First-principles data

SrZn2O3 (strontium zinc oxide) [Immm] was studied in r2SCAN (remark: without LO-TO splitting), where its highest optical phonon frequency at Γ equals 585 1/cm.

BaTe2O6 [Cmcm] was studied in r2SCANh (remark: without LO-TO splitting), where its highest optical phonon frequency at Γ equals 831 1/cm.

ordered Bi2Te2.5S0.5 [Cm] was studied in r2SCAN+rVV10 (remark: without LO-TO splitting), where its highest optical phonon frequency at Γ equals 208 1/cm.

Within r2SCANh, SrNb2O4 (strontium niobium oxide) [Pbcm] (remark: without LO-TO splitting) is found to have a highest optical phonon frequency at Γ of 715 1/cm.

Within r2SCAN+rVV10, fluorite calcium fluoride (remark: without LO-TO splitting) is found to have a highest optical phonon frequency at Γ of 334 1/cm. When it is measured, the highest zone-centre phonon is 320 cm⁻¹ (fluorite, Raman spectroscopy).

Within r2SCAN+U, Ni2Co(PO4)2 [P21] (remark: without LO-TO splitting) is found to have a highest optical phonon frequency at Γ of 1136 1/cm.

zircon scandium vanadate was studied in r2SCANh (remark: without LO-TO splitting), where its highest optical phonon frequency at Γ equals 959 1/cm. In experiments on it, the highest zone-centre phonon is 914.2 cm⁻¹ (powder, Raman).

Within r2SCAN0, Sr-hardystonite (strontium zinc silicate) (remark: without LO-TO splitting) is found to have a highest optical phonon frequency at Γ of 1041 1/cm. Measurements on Sr2ZnSi2O7 (P-421m) find a highest zone-centre phonon of 1007 cm⁻¹ (powder, FT-IR absorption in KBr discs).